Simulation summary

ordered InSe₀.₅S₀.₅, freestanding sheet, biaxial in-plane strain ε = +1.5%
functional: optB88-vdW
remark: doubtful
electron affinity: 4.8 eV

H₃O₃Pr (P6₃/m)
functional: LAK
largest spin moment on one atom: 1.823 μB

LiMg2 (P63/mmc)
functional: DFT-PBE
theoretical band gap: 0.0 eV

CoNiSi₂ (Pmn2₁), -1.5% (100) biaxial strain
functional: DFT-PBE
volume: 12 Å³/atom

Fe₂Ni₅Pt (Pmmm), -2.4% (100) biaxial strain
functional: EAM (force field)
volume: 11 Å³/atom

MoTi (Cmmm), -1.6% strain applied along the [010] axis
functional: PBEsol+SOC
theoretical band gap: 0.0 eV

theta-Al2O3 (C2/m), +3% shear strain between [010] and [100]
functional: HSE06@PBE
theoretical smallest direct gap: 6.955 eV
experiment: unstrained Al2O3 (R-3c): band gap 8.8 eV

O3-type CrNaS₂
functional: DFT-PBE
volume: 18 Å³/atom
experiment: volume 17.67 Å³/atom (4 K, diffraction)

CuMnRbS₂ (I4̄m2), -3% (001) biaxial strain
functional: DFT-PBE
volume: 21 Å³/atom

ordered Ir₂Si₀.₅Ge₀.₅ (P6̄m2)
functional: PET-OMat-S (machine-learned potential)
volume: 14 Å³/atom

ilmenite-type ZnSiO3 (R-3)
functional: DFT (LDA)
remark: doubtful: it includes the strain energy of another functional's geometry
energy relative to the Cm structure: -210.4 meV/atom

ordered Hf₀.₅Zr₀.₅N (P4/mmm), +2% (001) biaxial strain
functional: DFT-PBE
volume: 12 Å³/atom

CdRbSb (P4/nmm), +2.4% (001) biaxial strain
functional: DFT-PBEsol
lowest optical phonon at the zone centre (negative if imaginary): 41.22 cm⁻¹

CN₂Nb₂Ti (Imm2), +2.25% strain applied along the [001] axis
functional: DFT-PBEsol
volume: 10 Å³/atom

FI₂LiV (P2/m)
functional: DFT (LDA)
largest spin moment on one atom: 2.677 μB

Y3InGaN5 (R3m)
functional: SevenNet-l3i5 (machine-learned potential)
lowest optical phonon at the zone centre (negative if imaginary): 70.35 cm⁻¹

ordered NiGe₀.₅Si₀.₅ (Pmm2), +2% (001) biaxial strain
functional: SCAN
density of states within about 0.2 eV of the Fermi level: 0.293 states/eV per atom
mean Fermi velocity: 6.014 10⁵ m/s

CuHg₂Ir (P4/mmm)
functional: BLYP
density of states within about 0.2 eV of the Fermi level: 0.421 states/eV per atom
mean Fermi velocity: 6.426 10⁵ m/s

F₆GaLiPd (P3̄1c), +1% (0001) biaxial strain
functional: PET-OMat-S (machine-learned potential)
volume: 12 Å³/atom

Al₈CoCuRh₂ (Cmmm), -2% (100) biaxial strain
functional: DFT-PBE
volume: 16 Å³/atom

OII-HfO₂, under 4.5 GPa pressure
functional: rSCAN
theoretical band gap: 3.9 eV
experiment: HfO2 (monoclinic, P21/c) at ambient pressure: band gap 5.8 eV

B2 MgAu (Pm-3m), -3% biaxial strain in the (111) plane
functional: DFT-PBE
volume: 17 Å³/atom
experiment: unstrained MgAu (Pm-3m): volume 17.31 Å³/atom (diffraction)

BiKO₆TaY (P4mm)
functional: PET-OMat-S (machine-learned potential)
remark: doubtful: this method may have relaxed the cell to another structure than the given one
volume: 18 Å³/atom

FeCoNi2 (Pmmm), -1% biaxial strain in the (001) plane
functional: SevenNet-l3i5 (machine-learned potential)
volume: 11 Å³/atom

ordered Hf₀.₄Ti₀.₆N (R3̄m), +1% (0001) biaxial strain
functional: DFT-PBE
strain normal to the (0001) plane: -0.759 %

ScAuGa (P63mc)
functional: DFT (LDA)
density of states within about 0.2 eV of the Fermi level: 0.696 states/eV per atom

B₄CoLi₆O₁₀ (P1̄)
functional: PBE+U
volume: 10 Å³/atom

N₂OTi₂ (Cmc2₁), -1.5% strain applied along the [100] axis
functional: PET-OMat-S (machine-learned potential)
energy relative to the unstrained cell: 1.099 meV/atom
uniaxial stress, positive in tension: -1.443 GPa

ordered AlP₀.₅As₀.₅ (R3m)
functional: r²SCAN+D4
hole mass (harmonic mean over directions): 0.309 m_e

Cd₄S₂SeTe (Pm), under 0.5 GPa pressure
functional: HSE06@PBE
theoretical smallest direct gap: 1.080 eV

GeO₈SiZr₂ (I4̄), +1.2% strain applied along the [110] axis
functional: DFT-PBE
theoretical smallest direct gap: 4.055 eV

FeNi₂ (I4/mmm), +2.4% (001) biaxial strain
functional: DFT-PBEsol
strain normal to the (001) plane: -2.653 %